Simulation summary

AgCl6CoCs2 (P-3m1); PBEsol; C13 -0.19 GPa; C33 27.77 GPa; C44 1.95 GPa; Poisson's ratio (Hill) 0.274
BrHSeSr (P6_3mc); PBEsol; C13 15.07 GPa; C33 21.21 GPa; C44 11.83 GPa; Poisson's ratio (Hill) 0.418
Au3Ta (I4/mmm); PBEsol; C13 198.7 GPa; C33 244.1 GPa; C44 108.4 GPa; Poisson's ratio (Hill) 0.375; longitudinal acoustic velocity (polycrystalline average) 3.884 km s⁻¹; isotropic aggregate VS 1.734 km s⁻¹
alpha-CW2 (P-3m1); HSE06; C13 255.4 GPa; C33 590.7 GPa; C44 186.7 GPa; Poisson's ratio (Hill) 0.277; longitudinal acoustic velocity (polycrystalline average) 5.888 km s⁻¹; isotropic aggregate VS 3.268 km s⁻¹ [experimental value: CW2 (P-31m): Poisson's ratio = 0.286 (polycrystal)]
alpha-B2Mo (P6/mmm); r2SCAN; C13 235.4 GPa; C33 400.3 GPa; C44 158.5 GPa; Poisson's ratio (Hill) 0.268; longitudinal acoustic velocity (polycrystalline average) 8.554 km s⁻¹; isotropic aggregate VS 4.818 km s⁻¹
CGa2S (P-4m2); PBEsol; C13 76.92 GPa; C33 185.4 GPa; C44 75.90 GPa; Poisson's ratio (Hill) 0.255; longitudinal acoustic velocity (polycrystalline average) 6.438 km s⁻¹; isotropic aggregate VS 3.691 km s⁻¹
Ag2Cl6NaSc (R3); optPBE-vdW (remark: doubtful); C13 20.09 GPa; C33 29.37 GPa; C44 10.84 GPa; Poisson's ratio (Hill) 0.344; longitudinal acoustic velocity (polycrystalline average) 3.506 km s⁻¹; isotropic aggregate VS 1.708 km s⁻¹
H6LuRh (R-3m); r2SCAN; C13 48.09 GPa; C33 153.2 GPa; C44 33.08 GPa; Poisson's ratio (Hill) 0.269; longitudinal acoustic velocity (polycrystalline average) 4.455 km s⁻¹; isotropic aggregate VS 2.506 km s⁻¹
MnFe2MgN (P4/mmm); r2SCAN (remark: doubtful: it relaxed to a cell whose proportions differ from the given one's by over 8%); C13 70.42 GPa; C33 274.9 GPa; C44 34.40 GPa; maximum local spin moment 3.267 μ_B; μ_orb of the most magnetic element 0.011 μ_B; Poisson's ratio (Hill) 0.323
Al2B2Fe (P4/mbm); r2SCAN; C13 87.27 GPa; C33 365.1 GPa; C44 95.77 GPa; maximum local spin moment 0.468 μ_B; Poisson's ratio (Hill) 0.224; longitudinal acoustic velocity (polycrystalline average) 9.188 km s⁻¹
BLiN2Zn (I-4m2); HSE06; C13 80.98 GPa; C33 234.3 GPa; C44 14.67 GPa; Poisson's ratio (Hill) 0.359; longitudinal acoustic velocity (polycrystalline average) 6.766 km s⁻¹; isotropic aggregate VS 3.170 km s⁻¹
K2TiWN4 (I-4); r2SCAN; C13 44.68 GPa; C33 81.13 GPa; C44 23.44 GPa; Poisson's ratio (Hill) 0.302; longitudinal acoustic velocity (polycrystalline average) 4.758 km s⁻¹; isotropic aggregate VS 2.532 km s⁻¹